Calculated properties

La₂Ti₅O₁₃ (C2) / r2SCAN / crystal density 5.10 g cm⁻³ / energy above the convex hull of competing phases 92 meV per atom / atomisation energy per atom 6.82 eV per atom
SrSc₂S₄ (Pnma) / r²SCAN+rVV10 / magnetic moment per atom 0.00 μB/atom
InAl2BiSb2 (P3m1) / r²SCAN+rVV10 / volume 31.8 Å³ per atom
CdZnGe₂AsP₃(02-1) (P1) / r2SCAN (remark: may be polar) / surface energy σ 0.86 J/m^2
manganese bismuth telluride (R-3m) / Boltzmann equation in r²SCAN+rVV10 (remark: without scattering by spins) / lattice thermal conductivity anisotropy ratio κ_max/κ_min at room temperature (BTE, r2SCAN) 2.65 / smallest principal value of the lattice thermal conductivity tensor at room temperature from r²SCAN with van der Waals interactions 0.66 W/(m K) / orientation-averaged phonon thermal conductivity at room temperature from r²SCAN Boltzmann transport calculations 1.39 W/(m K)
disilicon dinitride oxide (Pbcn), temperature: 300 / Boltzmann equation in PET-MAD, on a structure that the potential relaxed and DFT didn't / coherence fraction κC/κL at room temperature (MLIP, BTE) 0.80 % / four-phonon scattering fraction for heat-carrying phonons at room temperature (BTE, MLIP) 6.4 % / phonon mean free path at 50% cumulative lattice thermal conductivity at room temperature (BTE, machine-learning potential) 186.7 nm / lattice thermal conductivity along the a axis at room temperature from the Boltzmann transport equation with a machine learning interatomic potential 40.09 W/(m K) / lattice contribution to the thermal conductivity along b at room temperature (Boltzmann transport, ML interatomic potential) 71.38 W/(m K) / lattice thermal conductivity along [001] at room temperature obtained by solving the BTE with MLIP force constants 73.41 W/(m K)
rock-salt calcium monotelluride (Fm-3m) / r²SCANh / theoretical VBM–CBM gap 2.48 eV [observed: optical gap 4.1 eV]
BaSnS3 (Pnma), temperature: 900, bands: hse06, carriers: holes, doping: 19 / strained cells' stresses (r²SCAN) / longitudinal elastic modulus (AMSET input) 88 GPa
K₃Na₂LiAsP₁₇ (P1) / HSE06 / theoretical direct gap Eg^dir 2.39 eV / crystal density 2.03 g cm⁻³ / energy above the convex hull of competing phases 21 meV per atom
Ga₃S₄ (P-3m1), spin-orbit: if heavy / r²SCAN with the coupling to phonons / Sommerfeld coefficient γ (r2SCAN, SOC-corrected where applicable) 17.07 mJ/(mol K²)
Rb₃TlRe₄Te₁₀ (R3) / r²SCAN+rVV10 / crystal density 6.42 g cm⁻³ / atomisation energy per atom 3.90 eV per atom
Na₂MgSn (P6₃/mmc) / r²SCAN+rVV10 / crystal density 2.88 g cm⁻³ / energy above the convex hull of competing phases -35 meV per atom / atomisation energy per atom 2.17 eV per atom
GaSnSbO₆(210) (P4₂nm) / r2SCAN (remark: may be polar) / surface energy σ 1.60 J/m^2
AgFe₂Se₃ (Pnma) / r2SCAN / volume 23.5 Å³ per atom
gamma-tellurium(IV) oxide / HSE06 / high-frequency dielectric constant ε∞ 4.09 / min. optical phonon freq. (Γ point) 53 cm-1 / maximum phonon frequency ω_max at Γ (with NAC) 849 cm-1 [observed: TeO2 (alpha, tetragonal paratellurite, P41212): electronic permittivity 5.38 (single crystal, along c, 300 K, FT-IR reflectance)]
KMgBi (P4/nmm) / r²SCAN+rVV10 / volume 33.0 Å³ per atom
RhVO4 (I41md) / r²SCAN+U / crystal density 5.95 g cm⁻³ / energy above the convex hull of competing phases 20 meV per atom
Sc3TeSe (P63mc) / r²SCAN, from the Fermi surface / ⟨ωp⟩ 1.58 eV
SrZnGaSi₅As₂ (P-3m1) / HSE06 / theoretical VBM–CBM gap 0.97 eV
AgNiCoPdO₄ (P2/m), double counting: following, bands: r2scan, kelvin: 600 / r²SCAN+DMFT at 600 K / relative change in resistivity for a tenfold reduction in the assumed scattering rate 59 %
VO2F (Cc) / HSE06 / theoretical direct gap Eg^dir 3.32 eV
tantalum monosulfide (Pnma), spin polarisation off / vdW-DF3-opt2 / crystal density 11.33 g cm⁻³ / Fermi-level density of states 0.641 per eV per atom [observed: TaS (phase not stated): density 9.2 g/cm³]
α-sodium ferrite / r²SCAN+U / shear modulus G 81 GPa / modulus of elasticity 200 GPa
BaPbSi₂O₆ (Cmcm) / HSE06 / theoretical VBM–CBM gap 5.14 eV
perovskite YTiO3 (Pnma) / Boltzmann equation in r²SCAN+U (remark: without scattering by spins) / ratio of κph along the most conductive direction to that along the least conductive (300 K, Boltzmann equation, r²SCAN+U) 1.09 / lowest directional κL at room temperature (r2SCAN+U, phonon BTE) 5.83 W/(m K) / Tr(κph)/3 at room temperature from the phonon Boltzmann equation at the r2SCAN+U level 6.03 W/(m K)
magnesium thioaluminate (Imma) / r²SCAN, Reuss's bound at 300 K / bulk modulus in the Reuss approximation at room temperature from the r2SCAN meta-GGA 32.9 GPa
Li₂I₃ (C2/m) / r²SCAN+D4 / volume 30.4 Å³ per atom
HgCdAs2P2 (Pc) / HSE06 / theoretical VBM–CBM gap 1.57 eV
monoclinic dibarium titanate(100) / r2SCAN / surface energy σ 0.67 J/m^2
DyNiB4 (Pbam), (121) surface, no spin / r2SCAN / surface energy σ 2.06 J/m^2
chalcopyrite magnesium silicon diphosphide, temperature: 300 / Boltzmann equation in r²SCAN / average lattice thermal conductivity at room temperature (r2SCAN) 26.5 W/(m K) / lowest principal lattice thermal conductivity at room temperature from the phonon Boltzmann equation with r2SCAN force constants 26.11 W/(m K) / lattice thermal conductivity anisotropy ratio κ_max/κ_min at room temperature (BTE, r2SCAN) 1.02 / mean relative phonon linewidth at room temperature (BTE, r2SCAN) 0.58 % / ratio of coherence conductivity κc to total lattice thermal conductivity κL at room temperature (BTE with the r2SCAN functional) 0.85 %
HgGeTe (P3m1) / r²SCAN+rVV10 / shear modulus G 13 GPa / modulus of elasticity 34 GPa